We ran r2SCAN on BaF6HgPb in #44 and found that its crystal density is 7.14 g cm⁻³, its energy relative to competing phases is 18 meV per atom and its cohesive energy per atom is 3.95 eV atom⁻¹. When AcNaS2 in #166 is calculated with HSE06, the volume is 27.4 Å^3/atom. We ran HSEsol on BiCl6K2Na in #225 and found that its volume is 30.5 Å^3/atom. When BaMg3Te4 in I-42m is calculated with r2SCAN, the volume is 34.5 Å^3/atom. We ran r2SCAN on Ga3Pt4Zn5 in #215 and found that its net magnetization is 0.00 μB/atom. When LaRuSi2 in #11 is calculated with r2SCAN, the net magnetization is 0.00 μB/atom. We ran r2SCAN on BaSSe in #9 and found that its electronic contribution to the dielectric constant from r2SCAN is 5.22. When Ca2ClP in #166 is calculated with derived from G0W0 with the Bethe-Salpeter equation (from r²SCAN), the computed abs(Eg,opt − 4.4 eV) is 1.85 eV. When rock salt thorium nitride is calculated with r²SCANh, the net magnetization is 0.00 μB/atom. We ran r²SCAN+rVV10 on BaClIn3S5 in #1 and found that its net magnetization is 0.00 μB/atom. When La2MnO6V in #14 is calculated with r2SCAN, the largest site-resolved magnetic moment is 3.93 μB, the magnetic polarization J is 0.57 T and the lowest energy among non-FM spin configurations, referenced to FM is 1 meV per magnetic atom. We ran r²SCAN+U on magnesium manganese(III) oxide in #141 and found that its volume is 10.9 Å^3/atom. Experiment gives it a volume of 10.88 Å³/atom (diffraction). When La5CoSi2 in Fmmm is calculated with r2SCAN, the volume is 27.7 Å^3/atom. We ran r²SCAN+rVV10 on HgTi2N2Cl4 in Pc and found that its volume is 20.1 Å^3/atom. We ran r²SCAN+rVV10 on Be2CsKO3 in #8 and found that its computed minimum vertical gap between the valence and conduction bands is 2.56 eV. We ran r²SCAN+rVV10 on Ag3Bi2CsK2 in #166 and found that its enthalpy of formation is -0.34 eV atom⁻¹. When BC2Mn6Si in #12 is calculated with r2SCAN, the enthalpy of formation is -0.20 eV atom⁻¹. When rubidium auride in #137 is calculated with r2SCAN, the crystal density is 6.45 g cm⁻³ and the cohesive energy per atom is 2.38 eV atom⁻¹. When RbAu (CsCl type, Pm-3m) is measured, the density is 6.78 g/cm³. When Li4Hf4Os3 in I4/mmm is calculated with r2SCAN, the crystal density is 10.75 g cm⁻³, the energy relative to competing phases is 114 meV per atom, the cohesive energy per atom is 5.42 eV atom⁻¹ and the DOS at the Fermi level is 0.49 per eV per atom. When 1T-niobium(IV) selenide in #164 is calculated with r²SCAN+rVV10, the crystal density is 6.30 g cm⁻³, the energy relative to competing phases is 46 meV per atom, the cohesive energy per atom is 5.02 eV atom⁻¹ and the DOS at the Fermi level is 0.60 per eV per atom. Experiment gives NbSe2 (hexagonal, P63/mmc) a density of 6.3 g/cm³ (298 K). We ran r²SCAN+rVV10 on Br9Cs3P2 in #160 and found that its enthalpy of formation is -1.13 eV atom⁻¹. We ran r²SCAN+rVV10 on Mg3Mn4O8 in #166 and found that its net magnetization is 0.00 μB/atom. When GdMg2Tl5 in #123 is calculated with r2SCAN, the net magnetization is 0.97 μB/atom. When Co6Ga2S3Se6 in #22 is calculated with r2SCAN, the volume is 21.0 Å^3/atom.